{"formula": "LiMnF4", "sg": "P21/c", "case": "(010) face, d_slab = 11.6 Å", "xc": "HISS", "E_vac − E_VBM [eV]": 10.12}
{"formula": "NbVAu", "sg": "Cmmm", "xc": "r²SCAN", "volume per atom [Å3/atom]": 16.1}
{"formula": "Y3Au4Si4", "sg": "Immm", "case": "neutral antisite Si on the Au sublattice (4-fold site), supercell size: 33 atoms", "xc": "GGA-PBEsol", "average DOS within approximately ±0.4 eV of the Fermi level [states/eV per atom]": 0.342}
{"formula": "K2MnHgCl6", "sg": "P-1", "case": "(110) surface, 3.6 Å film", "xc": "HISS", "remark": "not the ground state", "magnetic moment [μ_B/atom]": 0.50}
{"formula": "RbCrSe2", "sg": "R-3m", "case": "(11-20) face, d_slab = 7.6 Å", "xc": "HSE", "conduction band minimum below the vacuum level [eV]": 3.00}
{"formula": "Ga5P3As2", "sg": "Cm", "xc": "MACE-MPA-0 (machine-learned potential)", "E_form [eV/atom]": -0.40}
{"formula": "ZnIn2MnO6", "sg": "R3", "case": "Pb-on-In substitution (site 1 of 2), sublattice concentration 1/8", "xc": "r2SCAN+rVV10", "calculated largest spacing between adjacent energy levels near the Fermi level [eV]": 0.831, "calculated energy gap between occupied and unoccupied states [eV]": 0.473}
{"formula": "Cr2Mn3Al", "sg": "P4/mmm", "xc": "r²SCAN", "average DOS within approximately ±0.2 eV of the Fermi level [states/eV per atom]": 0.492, "Hill-averaged shear modulus GH [GPa]": 150.5, "E_VRH [GPa]": 376.4, "stiffness matrix element C11 [GPa]": 485.5, "stiffness matrix element C12 [GPa]": 144.6, "stiffness matrix element C13 [GPa]": 141.4}
{"formula": "Y2Pt2In", "sg": "P4/mbm", "case": "(100) surface, 3.8 Å film", "xc": "HSE", "remark": "doubtful", "average DOS within approximately ±0.2 eV of the Fermi level [states/eV per atom]": 0.740}
{"formula": "Ta10Ge7", "sg": "P-31m", "case": "(10-11) face, d_slab = 8.4 Å", "xc": "r2SCAN-L", "average DOS within approximately ±0.2 eV of the Fermi level [states/eV per atom]": 0.490}
{"formula": "NbPtCu4", "sg": "F-43m", "xc": "AM05", "remark": "doubtful: the average over energy may be far from the value at the Fermi level itself, and can even change the other way", "average DOS within approximately ±0.4 eV of the Fermi level [states/eV per atom]": 0.489}
{"formula": "Sc2Pd2Pb", "sg": "P4/mbm", "xc": "r²SCAN", "average DOS within approximately ±0.4 eV of the Fermi level [states/eV per atom]": 0.482}
{"formula": "Sr2VN3", "sg": "C2/c", "case": "(001) face, d_slab = 6.1 Å", "xc": "GGA-PBEsol", "calculated band gap [eV]": 1.67}
{"formula": "LaSi", "sg": "Cmcm", "xc": "rMS-RPBEl", "volume per atom [Å3/atom]": 25.6, "experiment": "LaSi (Pnma): volume = 25.16 Å³/atom (diffraction)"}
{"formula": "Nb6NiAu", "sg": "Pm-3", "case": "neutral Nb vacancy defect, supercell size: 32 atoms", "xc": "r²SCAN", "mean outward displacement of first-shell atoms from the defect site [angstrom]": -0.012, "largest host-atom relaxation distance [angstrom]": 0.123}
{"formula": "Na2AgCl3", "sg": "I4/mmm", "xc": "RS-DDH", "calculated largest spacing between adjacent energy levels near the Fermi level [eV]": 4.518, "calculated energy gap between occupied and unoccupied states [eV]": 4.518}